We ran r2SCAN+rVV10 on CsLaMnTe3 (space group Cmcm) and found that its E_f is -1.38 eV per atom.
We ran r²SCAN on Y6CuAg5 (space group Immm) and found that its E_f is -0.30 eV per atom.
We ran r²SCAN on Sr4Ga3Si (space group No. 25) and found that its E_f is -0.50 eV per atom.
We ran r²SCAN on LiSmEu2O4 (space group No. 62) and found that its E_f is -3.04 eV per atom.
When IrGe (space group No. 194) is calculated with r²SCAN, the E_f is -0.28 eV per atom. Experiment gives IrGe (Pnma) a formation enthalpy of -66.2 kJ/mol (by direct synthesis calorimetry).
We ran r²SCAN on Zr2VN2 (space group No. 12) and found that its E_f is -1.52 eV per atom.
When Ba2SbS3 (space group No. 71) is calculated with r2SCAN+rVV10, the E_f is -1.68 eV per atom.
We ran r2SCAN+rVV10 on La4AsNSe2 (space group No. 10) and found that its E_f is -1.94 eV per atom.
We ran r2SCAN+U on LaBiMn2O6 (space group No. 26) and found that its E_f is -2.34 eV per atom.
When Na6CdBr6Cl2 (space group Fm-3m) is calculated with r2SCAN+rVV10, the E_f is -1.73 eV per atom.
We ran r2SCAN+rVV10 on Rb2PbNpS4 (space group No. 10) and found that its E_f is -1.49 eV per atom.
When KLiAg2I4 (space group No. 23) is calculated with r2SCAN+rVV10, the E_f is -0.86 eV per atom.
When MgAg8Sn2 (space group No. 12) is calculated with r²SCAN, the E_f is -0.01 eV per atom.
When MoNi4Pt3 (space group No. 71) is calculated with r²SCAN, the E_f is -0.09 eV per atom.
We ran r2SCAN+U on LiLuMnO3 (space group No. 63) and found that its E_f is -2.49 eV per atom.
When Sr2TmBiO6 (space group No. 148) is calculated with r²SCAN, the E_f is -2.70 eV per atom.
We ran r²SCAN on Li4OsTcO6 (space group No. 5) and found that its E_f is -1.82 eV per atom.
We ran r²SCAN on Mg6Rh2Pt (space group No. 164) and found that its E_f is -0.48 eV per atom.
We ran r2SCAN+rVV10 on Ca2In2Bi3 (space group No. 12) and found that its E_f is -0.50 eV per atom.
We ran r2SCAN+U+rVV10 on Ba2CuCl6 (space group No. 14) and found that its E_f is -2.21 eV per atom.
When Pd2Pt8Sb (space group No. 12) is calculated with r²SCAN, the E_f is -0.08 eV per atom.
We ran r2SCAN+rVV10 on Fr3TiTe3 (space group No. 12) and found that its E_f is -1.13 eV per atom.
We ran r²SCAN on Hf3Pd12Au (space group No. 123) and found that its E_f is -0.71 eV per atom.
We ran r²SCAN on BaIrB (space group No. 64) and found that its E_f is -0.53 eV per atom.